Simulation summary

We ran MACE-MPA-0 (machine-learned potential) on Ti$_{2}$HfSiO$_{8}$ (space group #12) ((001) in-plane biaxial strain of +2%) and found that its volume is 11 Å³ per atom.
We ran PBEsol on cuprite (Cu$_{2}$O) ((001) in-plane biaxial strain of +0.75%) and found that its volume is 13 Å³ per atom. In experiments on unstrained Cu2O (Pn-3m), the volume is 12.97 Å³/atom (diffraction).
We ran r²SCAN on NbTaP$_{2}$ (space group #44) and found that its volume is 16 Å³ per atom.
When TaWCo6 (space group P4/mmm) is calculated with PBEsol, the volume is 11 Å³ per atom.
When rock-salt AgCl (space group Fm-3m) (started as rocksalt) is calculated with PBE+D3(BJ), the volume is 21 Å³ per atom. As measured, it has a volume of 21.33 Å³/atom (diffraction).
We ran PBEsol on Ni$_{8}$PtFe$_{3}$ (space group #47) and found that its volume is 11 Å³ per atom.
When Pb$_{3}$Ge$_{3}$WO$_{12}$ (space group #146) ((0001) in-plane biaxial strain of -1%) is calculated with PBEsol, the volume is 17 Å³ per atom.
We ran PBEsol on Ni$_{5}$PdFeMn (space group #123) ((100) in-plane biaxial strain of -0.8%) and found that its volume is 11 Å³ per atom.
We ran r²SCAN on TiHfPbCaO$_{6}$ (space group #6) (at a pressure of 3 GPa) (remark: doubtful: the cells may differ in a second way, such as a distortion that only some of them made, so their differences needn't come from the stated change) and found that its volume is 13 Å³ per atom.
When Nb$_{2}$S$_{5}$ (space group #10) (at a pressure of 7.5 GPa) is calculated with PET-OMat-S (machine-learned potential), the volume is 22 Å³ per atom.
We ran bond-order (force field) on Cd$_{2}$SeTe (space group #156) and found that its volume is 31 Å³ per atom.
When SnTa$_{3}$S$_{6}$ (space group #193) ((0001) in-plane biaxial strain of -3%) is calculated with PBE, the volume is 21 Å³ per atom.
When beta-ZrSi (space group #63) ((010) in-plane biaxial strain of -2.25%) is calculated with MACE-MPA-0 (machine-learned potential), the volume is 17 Å³ per atom. When unstrained ZrSi (Cmcm) is measured, the volume is 17.49 Å³/atom (diffraction).
We ran r²SCAN on Al$_{2}$RhRu$_{3}$Ti$_{2}$ (space group #123) ((001) in-plane biaxial strain of +2%) and found that its volume is 14 Å³ per atom.
When antifluorite Na$_{2}$Te (uniaxially strained by +0.8% along [111]) is calculated with MACE-MPA-0+D3(BJ) (machine-learned potential), the volume is 31 Å³ per atom. In the lab, unstrained Na2Te (Fm-3m) shows a volume of 32.60 Å³/atom (diffraction).
When AuNi$_{7}$ (space group #123) ((001) in-plane biaxial strain of -3%) is calculated with SevenNet-l3i5 (machine-learned potential), the volume is 11 Å³ per atom.
We ran r²SCAN on AlGa$_{3}$N$_{4}$ (space group #12) and found that its volume is 9 Å³ per atom.
We ran MACE-MPA-0 (machine-learned potential) on Cu$_{2}$AgCo$_{5}$ (space group #6) ((100) in-plane biaxial strain of -0.8%) and found that its volume is 12 Å³ per atom.
When CuNi3Sn2Bi (space group Cm) (-1% uniaxial strain along [001]) is calculated with PBE, the volume is 18 Å³ per atom.
We ran SevenNet-0 (machine-learned potential) on AlNi$_{4}$As$_{3}$ (space group #187) and found that its volume is 14 Å³ per atom.
When Ga2Al3As4Sb (space group R3m) is calculated with PBE, the volume is 25 Å³ per atom.
When CaCO$_{3}$ (space group #62) is calculated with SevenNet-0+D3(BJ) (machine-learned potential), the volume is 13 Å³ per atom. As measured, it has a volume of 11.36 Å³/atom (diffraction).
We ran PBE on MnHo$_{3}$Se$_{6}$ (space group #36) and found that its volume is 26 Å³ per atom.
When WNiO$_{4}$ (space group #13) (uniaxially strained by -1.2% along [100]) is calculated with CHGNet 0.3.0 (machine-learned potential), the volume is 11 Å³ per atom. Experimentally, unstrained WNiO4 (P2/c) has a volume of 10.65 Å³/atom (diffraction).
When SnHfSr$_{2}$O$_{6}$ (space group #87) is calculated with MACE-MPA-0 (machine-learned potential), the volume is 14 Å³ per atom.
We ran PBE on NbTa$_{2}$Si$_{6}$ (space group #21) ((001) in-plane biaxial strain of -1%) and found that its volume is 14 Å³ per atom.
We ran MACE-MPA-0 (machine-learned potential) on MgLa$_{4}$OS$_{6}$ (space group #186) and found that its volume is 22 Å³ per atom.
We ran GFN1-xTB (tight binding) on WS$_{2}$ (space group #14) (uniaxially strained by -1% along [001]) and found that its volume is 17 Å³ per atom. Experimentally, unstrained WS2 (R3m) has a volume of 17.74 Å³/atom (diffraction).
We ran SevenNet-l3i5 (machine-learned potential) on Cd2ZnS2Se (space group P3m1) and found that its volume is 25 Å³ per atom.
When Ga3AlAs4 (space group Cm) (-4.5% biaxial strain in the (010) plane) is calculated with MACE-MPA-0 (machine-learned potential), the volume is 23 Å³ per atom.
We ran PBEsol on Al$_{3}$Ir (space group #187) and found that its volume is 15 Å³ per atom.
When Nd22MnOs7 (space group Fm-3m) is calculated with PBE, the volume is 27 Å³ per atom.